compound & space group & system & measured & method & WF [eV] \\
\hline
Sr$_2$CoPd$_2$Si(110) slab & C2/m, No. 12 & - & - & r²SCAN & 2.32 \\
LaCoSi$_2$(100) slab & Cmcm, No. 63 & - & - & r²SCAN & 3.85 \\
Mo$_7$ReSi$_{16}$(201) slab & P4/mmm, No. 123 & - & - & GGA-PBEsol & 5.05 \\
Sc$_2$Ir$_5$SnB$_2$(110) slab & P4/mbm, No. 127 & - & - & r²SCAN & 4.45 \\
Hf2Si & Fddd & (013) surface & - & r²SCAN & 4.16 \\
Au$_2$ZnGa$_3$(102) slab & P4/nmm, No. 129 & - & - & r²SCAN & 4.37 \\
MgV2Pd2 & I4/mmm & (105) surface & - & GGA-PBEsol & 4.52 \\
Mn$_3$Co$_2$(0001) slab & R-3m, No. 166 & - & - & r²SCAN & 3.85 \\
Fe$_8$Si(3-1-21) slab & R-3, No. 148 & - & - & r²SCAN & 3.91 \\
MnPd$_4$H(010) slab & C222, No. 21 & - & - & r²SCAN & 4.93 \\
Mn$_2$Co$_4$SiAs(101) slab & I4$_1$/amd, No. 141 & - & - & r²SCAN & 4.11 \\
hexagonal FeSn(30-31) slab & - & - & FeSn (hexagonal kagome (alternating Fe3Sn and Sn2 layers), P6/mmm): work function 4.1 eV (film, (0001) face, secondary electron cut-off photoemission) & r²SCAN & 4.29 \\
HfTaCo$_2$(110) slab & Fm-3m, No. 225 & - & - & r²SCAN & 4.22 \\
FeTe2 & C2/m & (100) surface & - & r2SCAN+rVV10 & 5.31 \\
Ni2FeSn & Fm-3m & (331) surface & - & r²SCAN & 4.34 \\
FeCo$_2$Rh$_2$(100) slab & P4/m, No. 83 & - & - & r²SCAN & 4.37 \\
V$_2$CrAl(110) slab & F-43m, No. 216 & - & - & r²SCAN & 4.81 \\
Fe$_{13}$Si$_2$(1-21) slab & P-1, No. 2 & - & - & r²SCAN & 4.77 \\
NbO-type MoN(310) slab & - & - & MoN (phase not stated): work function 5.33 eV (capacitor top electrode material) & r²SCAN & 4.04 \\
MoMn(331) slab & Fd-3m, No. 227 & - & - & r²SCAN & 3.75 \\
Co$_2$Ga$_3$(0001) slab & P-3m1, No. 164 & - & - & r²SCAN & 4.73 \\
Ti$_3$W$_5$Ru$_2$(110) slab & P4/mmm, No. 123 & - & - & r²SCAN & 4.69 \\
V$_3$CoNi$_2$Si$_3$(10-1) slab & P2$_1$/c, No. 14 & - & - & r²SCAN & 4.38 \\
Li$_2$Co(10-11) slab & R-3m, No. 166 & - & - & r²SCAN & 3.05 \\
Ca2CuNiN2 & P42/mnm & (112) surface & - & GGA-PBEsol & 3.42 \\
CsVSe$_2$(110) slab & I-42d, No. 122 & - & - & r2SCAN+rVV10 & 2.64 \\
Rb$_4$Ba$_6$Ni$_5$Ir$_5$O$_{30}$(01-12) slab & R-3m, No. 166 & - & - & r²SCAN & 3.94 \\
LiPt$_2$Al(10-2) slab & P2$_1$, No. 4 & - & - & r²SCAN & 4.34 \\
Mn$_3$Pd(20-25) slab & R-3m, No. 166 & - & - & r²SCAN & 4.28 \\
Ta$_3$CoB$_3$(131) slab & Cmcm, No. 63 & - & - & r²SCAN & 4.36 \\
Hf$_3$O(01-12) slab & R-3c, No. 167 & - & - & GGA-PBEsol & 3.71 \\
VTe$_3$(041) slab & Cmcm, No. 63 & - & - & r2SCAN+rVV10 & 4.91 \\